DFT results

Calculations on NiSi2 [#225] (+1.2% isotropic strain within the (111) plane) with LDA yield a wavenumber of the lowest-lying optical phonon at the Brillouin zone centre (negative if imaginary) of 298.2 cm⁻¹.
With GGA-PBEsol, we obtain for LaCoP [#109] an elastic tensor component C33 of 199.9 GPa, an elastic tensor component C44 of 46.01 GPa, a ν_H of 0.327, a speed of sound (longitudinal, polycrystalline) of 5.206 km s⁻¹, a polycrystalline transverse sound velocity of 2.641 km s⁻¹ and a Debye temperature (elastic) of 335.3 K.
With HISS, we obtain for Sr2Mn2OSe2F2 [I4/mmm] (remark: doubtful) a hole conductivity effective mass (directional harmonic mean) of 1.275 m_0.
Calculations on ScMoN3 [#63] (same cell size and shape as YMoN3) with rev-vdW-DF2 yield a computed E_g of 0.5 eV.
With GGA-PBEsol, we obtain for Ru2CuAl [#47] an enthalpy of formation of 0.0 eV per atom.
With HSE, we obtain for BaMgGa3 [I-4m2] a wavenumber of the lowest-lying optical phonon at the Brillouin zone centre (negative if imaginary) of 82.08 cm⁻¹.
Calculations on ordered Sn0.25Ge0.625Si0.125 [#156] (+3% uniaxial strain parallel to [0001]) with LDA yield a wavenumber of the lowest-lying optical phonon at the Brillouin zone centre (negative if imaginary) of 44.28 cm⁻¹.
Calculations on InAl3AsSb3 [R3m] with B3PW91 yield a computed lowest direct band-gap energy E_dir of 1.373 eV.
Calculations on Co2P2SeS [#4] with LDA+U (remark: doubtful) yield a hole conductivity effective mass (directional harmonic mean) of 0.332 m_0.
Calculations on MgVI4 [#166] with PET-OMat-S+D3(BJ) (machine-learned potential) yield an elastic tensor component C44 of 4.07 GPa and a ν_H of 0.271.
With TM, we obtain for BaSb2O6 [#123] an atomic volume of 14 A^3/atom. Measurements on BaSb2O6 (P-31m) find a volume of 15.59 Å³/atom (294 K, diffraction).
With GGA-PBEsol, we obtain for ordered Ge0.3Si0.7 [#44] (-0.5% uniaxial strain parallel to [010]) a wavenumber of the lowest-lying optical phonon at the Brillouin zone centre (negative if imaginary) of 75.98 cm⁻¹.
Calculations on NaLa2InTe4 [#10] with B3LYP yield a K_0 of 25 GPa.
With PET-OMAD-S (machine-learned potential), we obtain for CaAuLi [#44] an atomic volume of 21 A^3/atom.
With EAM (force field), we obtain for Ta7Pt [#139] a wavenumber of the lowest-lying optical phonon at the Brillouin zone centre (negative if imaginary) of 84.03 cm⁻¹.
With HSE, we obtain for SrCuPb [#109] (same cell size and shape as SrCuGe) a DOS near E_F (about ±0.2 eV) of 0.357 states/eV per atom.
Calculations on dolomite-type BaB2SnO6 with HSE yield a computed E_g of 5.7 eV.
With PBEsol+SOC, we obtain for Zr2Si3C4Ge [#119] a DOS near E_F (about ±0.2 eV) of 0.165 states/eV per atom.
Calculations on NaRb2TlF6 [#148] with r²SCAN yield a low-frequency dielectric constant of 9.
Calculations on FeRu3Ga12 [#38] with PET-OMat-S+D3(BJ) (machine-learned potential) yield a polycrystalline transverse sound velocity of 2.966 km s⁻¹ and a Debye temperature (elastic) of 381.1 K.
With HSE06+D3(BJ), we obtain for ZrOHI [#166] (pressure: 8 GPa) a wavenumber of the lowest-lying optical phonon at the Brillouin zone centre (negative if imaginary) of 75.70 cm⁻¹.
Calculations on CsKAuSb [#11] with LDA (remark: doubtful: it includes the strain energy of another functional's geometry) yield an enthalpy of formation of -0.5 eV per atom.
Calculations on V2AsC MAX phase with r2SCAN+rVV10 yield an atomic volume of 12 A^3/atom.
With r²SCAN, we obtain for MgMnNi4Au2N2 [I4/mmm] (-3% biaxial strain in the (100) plane, other dimensions held) (remark: not the ground state) a net magnetization of 0.4 μB per atom.
With N12, we obtain for B5N4Sb [#44] (same cell size and shape as B5N4As) (remark: doubtful: it relaxed to a cell whose proportions differ from the given one's by over 8%) a DOS near E_F (about ±0.2 eV) of 0.106 states/eV per atom.
With GGA-PBEsol, we obtain for Zn2GeSiP4 [I-4] a hole conductivity effective mass (directional harmonic mean) of 0.273 m_0, a G_H of 53.14 GPa, an E_Hill of 132.7 GPa, an elastic tensor component C11 of 137.2 GPa, an elastic tensor component C12 of 61.65 GPa and an elastic tensor component C13 of 64.30 GPa.
With GGA-PBEsol, we obtain for WO2 [Fm-3m] (-1% biaxial strain in the (001) plane) a wavenumber of the lowest-lying optical phonon at the Brillouin zone centre (negative if imaginary) of -176.5 cm⁻¹.
Calculations on Ti2Se [P63/mmc] with rev-vdW-DF2 (remark: without LO-TO splitting) yield a top zone-centre optical mode of 333 cm⁻¹.
Calculations on SrMgBiH [#129] with r²SCAN yield a CBM effective mass of 0.34 m_0.
Calculations on Ti3Se2 [#139] (same cell size and shape as Hf3Se2) with r2SCAN+rVV10 yield a DOS near E_F (about ±0.2 eV) of 0.545 states/eV per atom.
With GGA-PBEsol, we obtain for W2MoGeC4 [P3m1] an atomic volume of 12 A^3/atom.
With GGA-PBEsol, we obtain for Ga2SiTe [#122] a CBM effective mass of 0.15 m_0.